DFT results

With DFT-LDA, we obtain for a sheet of PbSe (-2% biaxial strain in its plane) a direction-averaged hole mass mh (harmonic mean) of 0.080 m_0, a ΔE vs. the undeformed cell of 11.13 meV/atom and a mean in-plane stress (σxx + σyy)/2 (negative in compression) of -2.083 N/m. Calculations on KNaTe (Pnma) with DFT (PBEsol) yield a ρ_calc of 3.179 g/cm^3, an average nearest-neighbor distance of 3.239 Å, a unit-cell edge length a of 8.468 Å, a lattice constant b of 5.062 Å, a unit-cell edge length c of 9.246 Å and a mean distance d_avg of the 9 nearest atoms from the Te site of 3.386 Å. When KNaTe (Pnma) is measured, a = 8.521, b = 5.134, c = 9.265 Å (diffraction, on the paper's own axes). With rSCAN, we obtain for tetragonal K2SnCl6 (P4/mnc) (-1.5% uniaxial strain along [001]) a calculated lowest direct band-gap energy E_dir of 3.118 eV. Calculations on FeCoB2 (Pmc21) with TPSS yield a N(E) within ~0.2 eV of EF of 0.442 states/eV per atom, a spin polarisation of the electronic states near the Fermi level of -58.72 % and a maximum spin magnetic moment on a single atom of 1.196 Bohr magnetons. Calculations on Nb3CP2 (P-3m1) with MACE-MPA-0 (machine-learned potential) yield an elastic constant C44 of 78.46 GPa, a νH of 0.309, an isotropic aggregate VP of 6.150 km s⁻¹, a vt (polycrystal) of 3.233 km s⁻¹ and a θD from elastic constants of 440.2 K. Calculations on Ba2LaTaO6 (R-3) with PW91 (remark: doubtful) yield an electron effective mass of 0.88 m_0. With PBE+D3(BJ), we obtain for HfSn3S8 (P2/m) (remark: doubtful: the gap is so narrow that the bands may be crossed or inverted) a calculated lowest direct band-gap energy E_dir of 0.795 eV. With DFT (PBE), we obtain for HfZrVN3 (P3m1) (in the unit cell of HfZrNbN3) an average nearest-neighbor distance of 2.220 Å and a mean distance d_avg of the 6 nearest atoms from the V site of 2.197 Å.